First-principles data

Crystal & Symmetry & Functional & Remark & Result & experiment \\
\hline
Os1 S1 Sb1 & P2$_{1}$/c & r2SCAN+rVV10 & - & bulk modulus 165 GPa & - \\
Bi1 La3 O1 & Pm$\bar{3}$m & Ziman's formula (on r2SCAN's electron-phonon coupling, with PBEsol's spin-orbit correction) & - & d ln ρ$_{e}$-ph/dT at T = 300 K (r2SCAN, SOC-corrected where applicable) 0.347 % per K & - \\
Be1 Cd4 Te5 & I$\bar{4}$ & an optimally tuned hybrid with spin-orbit coupling & - & calculated band-gap energy 2.0 eV & - \\
Al1 Ge1 O3 & P$\bar{3}$1m & r²SCAN & - & r2SCAN electronic dielectric constant 3.30 & - \\
Nd1 O3 Sc1 & P6$_{3}$cm & r²SCAN & - & elastic shear modulus 69 GPa; Young's modulus (Y) 179 GPa & - \\
Zr5Sn3 & P63/mcm & r2SCAN+rVV10, for the best-conducting or the mean polarisation & above a zero of ε1 at 1.04 eV that is too damped to count & energy of the lowest-lying plasmon mode for the most conducting or the mean polarization 16.23 eV & - \\
Hg4 Mg1 Te5 & R3m & HSE06 & without spin-orbit coupling & calculated band-gap energy 0.3 eV & - \\
C2 Nb1 Th1 & R$\bar{3}$m & r2SCAN+rVV10 & - & theoretical density 10.00 g/cm3; energy relative to competing phases 120 meV per atom; cohesive energy E$_{c}$ 7.55 eV/atom; density of states at the Fermi level 0.36 per eV per atom & - \\
Ba1 O6 V2 & C222 & r²SCAN & - & formation energy -2.8 eV/atom & formation enthalpy -2280 kJ/mol, or -2.63 eV/atom (298 K, thermochemical tables) \\
Cu1 Ge1 Se7 Y3 & P6$_{3}$ & r2SCAN+rVV10 & - & r2SCAN-BTE phonon thermal conductivity at 300 K, maximised over all directions 1.52 W/(m·K) & - \\
O1 Zn3 Zr3 & Fd$\bar{3}$m & r2SCAN+rVV10 & - & largest local moment 0.04 μ_B; magnetization 0.03 T; spin polarization ratio at the Fermi energy (absolute value) 8 % & - \\
As3 Ca2 Ge2 P1 & C2 & r2SCANh & - & magnetic moment per atom 0.0 μ_B/atom & - \\
Ge6 Mn6 Tb1 & P6/mmm & r2SCAN+DMFT at 600 K with a fixed double counting & 4f levels left out & visible light transmittance of a 10 nm metal film (DMFT) 23 %; band gap in the paramagnetic state (DMFT optics) 0.0 eV; optical spectral weight ratio SW_DMFT/SW_band (0.5 eV cutoff) 54 %; optical absorption coefficient α at λ = 5000 nm (DMFT) 23.0 per μm; DMFT reflectance at 5000 nm 80 %; DMFT solar absorptance of a flat surface 46.4 % & - \\
Cu2 Nb1 Ni5 & I4/mmm & r²SCAN & - & bulk modulus 208 GPa & - \\
TaNbO4 & C2/m & HSE06 & - & calculated band-gap energy 0.8 eV & - \\
As1 Se4 Tl3 & Pnma & HSE06 & - & calculated band-gap energy 1.6 eV & - \\